Calculated properties

Calculations on the calcium nickel arsenide Ca₂Ni₃As in R3̄m, rhombohedral with r2SCAN+rVV10 (remark: doubtful: it includes the strain energy of another functional's geometry) yield a formation enthalpy of -0.4 eV atom⁻¹.
With DFT-PBEsol, we obtain for Cu₂ZnGeTe₄ in Ama2, orthorhombic a formation enthalpy of -0.1 eV atom⁻¹.
With DFT-PBEsol, we obtain for Ti₉Cd₃CN₂ in P3̄m1, trigonal a formation enthalpy of -0.8 eV atom⁻¹.
With DFT-r2SCAN, we obtain for the niobium tin selenide Nb₂Sn₃Se₁₀ in C2/m, monoclinic (remark: doubtful: it includes the strain energy of another functional's geometry) a formation enthalpy of -0.6 eV atom⁻¹.
With DFT-PBEsol, we obtain for Pt7Li3 in C2/m a formation enthalpy of -0.4 eV atom⁻¹.
With DFT-PBEsol, we obtain for the zirconium tungsten nitride Zr₃WN₆ in Cmc2₁, orthorhombic a formation enthalpy of -1.4 eV atom⁻¹.
With DFT-HSE06, we obtain for PbMg₂Se₂Te in P3m1, trigonal (remark: doubtful: it includes the strain energy of another functional's geometry) a formation enthalpy of -1.0 eV atom⁻¹.
With MACE-MPA-0 (machine-learned potential), we obtain for Ni₃Sn₄ intermetallic in C2/m, monoclinic a formation enthalpy of -0.2 eV atom⁻¹. When it is measured, the formation enthalpy is -177.3 kJ/mol.
Calculations on MgGeP2 in I-42d with WC yield a formation enthalpy of -0.3 eV atom⁻¹.
With PET-OMat-S (machine-learned potential), we obtain for the cesium bismuth sulfide CsBiS₂ in R3m, rhombohedral a formation enthalpy of -0.8 eV atom⁻¹.
With DFT (LDA), we obtain for SiSeS in Pbcm, orthorhombic (Pbcm ordering, 33% unlike pairs) (remark: doubtful: it includes the strain energy of another functional's geometry) a formation enthalpy of -0.5 eV atom⁻¹.
Calculations on H4SnNCl3 in R3 with DFT-r2SCAN (remark: doubtful: it includes the strain energy of another functional's geometry) yield a formation enthalpy of -0.8 eV atom⁻¹.
Calculations on RhPt₃ intermetallic in Pmmn, orthorhombic with DFT-r2SCAN (remark: doubtful) yield a formation enthalpy of 0.0 eV atom⁻¹.
With DFT-PBEsol, we obtain for Cd₄MnPd₅ intermetallic in P4/mmm, tetragonal (remark: not the ground state) a formation enthalpy of -0.4 eV atom⁻¹.
With SevenNet-l3i5 (machine-learned potential), we obtain for post-perovskite CaRhO₃ a formation enthalpy of -1.7 eV atom⁻¹.
With r2SCAN+D3(BJ), we obtain for Sr₄GeSeBr₂ in P2/m, monoclinic a formation enthalpy of -1.8 eV atom⁻¹.
Calculations on KSnBi intermetallic in P6₃mc, hexagonal with DFT (LDA) yield a formation enthalpy of -0.3 eV atom⁻¹.
With DFT-r2SCAN, we obtain for Hf₂IrRhMn₂Ga₂ in P4̄m2, tetragonal a formation enthalpy of -0.6 eV atom⁻¹.
Calculations on Mn2Rh5Cu in I4/mmm with PET-OMat-S (machine-learned potential) (remark: not the ground state) yield a formation enthalpy of -0.1 eV atom⁻¹.
Calculations on AgPd₂Sn₄ intermetallic in R3̄m, rhombohedral with MS1 (remark: doubtful: it includes the strain energy of another functional's geometry) yield a formation enthalpy of -0.4 eV atom⁻¹.
With GAM, we obtain for Zr₃IrCo₂ intermetallic in P3̄m1, trigonal (remark: doubtful: it includes the strain energy of another functional's geometry) a formation enthalpy of -0.3 eV atom⁻¹.
Calculations on Mg3ZnS4 in P-43m with DFT-r2SCAN yield a formation enthalpy of -1.5 eV atom⁻¹.
With PBE+U, we obtain for the manganese copper cobalt oxide Mn₂Cu₃CoO₆ in C2/m, monoclinic a formation enthalpy of -1.4 eV atom⁻¹.
Calculations on the cobalt nickel germanide Co₅Ni₂Ge₄ in P3m1, trigonal with DFT-r2SCAN yield a formation enthalpy of -0.1 eV atom⁻¹.
Calculations on Ta₂GaC MAX phase with DFT-HSE06 (remark: doubtful: it includes the strain energy of another functional's geometry) yield a formation enthalpy of -0.6 eV atom⁻¹.
With AM05, we obtain for GaGeBi₂ in Fm3̄m, cubic a formation enthalpy of 0.2 eV atom⁻¹.
With MACE-MPA-0 (machine-learned potential), we obtain for the palladium selenide Pd₂Se₃ in Cmcm, orthorhombic (remark: doubtful: it includes the strain energy of another functional's geometry) a formation enthalpy of -0.3 eV atom⁻¹.
With PET-OMAD-S+D3(BJ) (machine-learned potential), we obtain for the beryllium cadmium selenide BeCd₆Se₇ in R3, rhombohedral a formation enthalpy of -0.5 eV atom⁻¹.
With DFT-PBEsol, we obtain for Ag₂HgSiSe₃Te in Cm, monoclinic a formation enthalpy of -0.2 eV atom⁻¹.
With DFT-r2SCAN, we obtain for SrSiVSbO₈ in P3, trigonal a formation enthalpy of -2.4 eV atom⁻¹.
With DFT-HSE06, we obtain for the yttrium phosphide Y₃P₂ in R3̄m, rhombohedral a formation enthalpy of -1.5 eV atom⁻¹.
Calculations on Al₇NP₆ in R3m, rhombohedral with DFT-PBEsol yield a formation enthalpy of -0.6 eV atom⁻¹.